First-principles data

crystal  space group  system  lab value  theory  result
NiAg2Cl6  C2/m  -  -  r²SCAN  formation energy per atom -0.64 eV/atom
Sn5Sb2Te8  P-3m1  start: r²SCAN  -  G0W0 from r2SCAN  G0W0-corrected r2SCAN minimum direct band gap 0.45 eV; smallest vertical gap minus band gap by single-shot GW on r2SCAN orbitals 0.13 eV
beryllium selenide  P42/mnm  -  -  HSEsol  formation energy per atom -0.90 eV/atom
titanium(IV) phosphide  I-43d  -  -  r²SCAN  formation energy per atom -0.86 eV/atom
MoTa3CN3  Pmm2  -  -  r2SCAN+rVV10  total magnetic moment per atom 0.00 μB/atom
CuO  P42/mmc  -  CuO (C2/c): density = 6.4 g/cm³ (293 to 298 K), cohesive energy = 3.84 eV per atom (heats of formation)  r²SCAN  calculated density 6.14 g/cm³; ΔE vs. competing phases 9 meV/atom; cohesive energy of the solid 4.13 eV/atom
Co4P  P213  -  -  r²SCAN  largest local moment 1.79 Bohr magnetons; saturation magnetisation μ_0M_s 1.30 T; absolute value of the spin polarization at E_F 77 %; FM stabilisation energy against the most favourable competing order 87 meV per magnetic atom
Fe3W2Si  P63/mmc  spin polarization neglected  -  r²SCAN  K_0 318 GPa
argentic oxide  P42/mmc  -  -  linear response in PBEsol  λ_ep 0.75
ZrCsTe2  P63/mmc  -  -  r²SCAN  mean atomic volume 35.3 Å3/atom
TlTeF5  P1  -  -  an optimally tuned hybrid with spin-orbit coupling  theoretical band gap 8.18 eV
TiVBr6  C2  -  -  r2SCAN+U+rVV10  mean atomic volume 28.0 Å3/atom
Fe2NaO2N  P21  -  -  r²SCAN  total magnetic moment per atom 0.00 μB/atom
Pb2Pd  I4/mcm  -  volume = 22.95 Å³/atom (diffraction)  r²SCAN  mean atomic volume 23.6 Å3/atom
Lu3PtAg2Al3  P-62m  -  -  r²SCAN  calculated density 9.48 g/cm³; ΔE vs. competing phases 24 meV/atom; cohesive energy of the solid 4.59 eV/atom; N(E_F) 0.54 per eV per atom
Li3AsF6  C2/m  -  -  r²SCAN  formation energy per atom -2.76 eV/atom
TcVF6  C2/m  -  -  r2SCAN+U  mean atomic volume 14.4 Å3/atom
Sn5Mn3Li6O16  Pc  -  -  a learned potential, on a structure that the potential relaxed and DFT didn't  V_MLIP (MLIP-relaxed geometry, not DFT-relaxed) 11.31 Å3/atom; energy of formation ΔE_f from a machine-learned interatomic potential at the geometry optimized with that potential rather than DFT -2.081 eV/atom; MLP-predicted formation energy with respect to competing phases for a structure relaxed by the MLP only, without DFT 44 meV/atom
SrMnCl4  I41/a  compare: mixture  -  PBEsol  volume calculated with the PBEsol functional 25.20 Å3/atom; PBEsol formation enthalpy ΔH_f at 0 K -1.789 eV/atom; maximum local magnetic moment (PBEsol) 4.14 Bohr magnetons
WTa2Se  P4/nmm  -  -  r2SCAN+rVV10  total magnetic moment per atom 0.00 μB/atom
SrTiGeO5  C2/c  -  -  HSE06  theoretical E_g^dir 4.54 eV
Re7Mo4K5O31  Amm2  -  -  r²SCAN  formation energy per atom -1.96 eV/atom
NiMn4W  P4/mmm  -  -  r²SCAN  formation energy per atom 0.01 eV/atom
BEL  C2/c  -  -  r²SCAN  mean atomic volume 11.4 Å3/atom
Al4Os5  I4/mmm  -  -  r²SCAN  mean atomic volume 13.6 Å3/atom
Li2MgGe  Fm-3m  -  -  HSE06  mean atomic volume 15.6 Å3/atom
HfRbFrF6  P3m1  -  -  r²SCAN  theoretical E_g^dir 7.89 eV
SnSrBa  Pnma  -  -  PBE  calculated density 4.55 g/cm³; cohesive energy of the solid 2.87 eV/atom; N(E_F) 0.01 per eV per atom
Co4MnY  P63/mmc  -  -  r²SCAN  largest local moment 3.27 Bohr magnetons; saturation magnetisation μ_0M_s 1.30 T; absolute value of the spin polarization at E_F 47 %; FM stabilisation energy against the most favourable competing order 163 meV per magnetic atom
ordered PdIn0.5Ga0.5  P21  -  -  r²SCAN  formation energy per atom -0.58 eV/atom
LuNaSe2  P-3m1  -  -  r2SCAN+rVV10  mean atomic volume 24.4 Å3/atom
Fe6Si2P  P-62m  -  -  r²SCAN  total magnetic moment per atom 1.34 μB/atom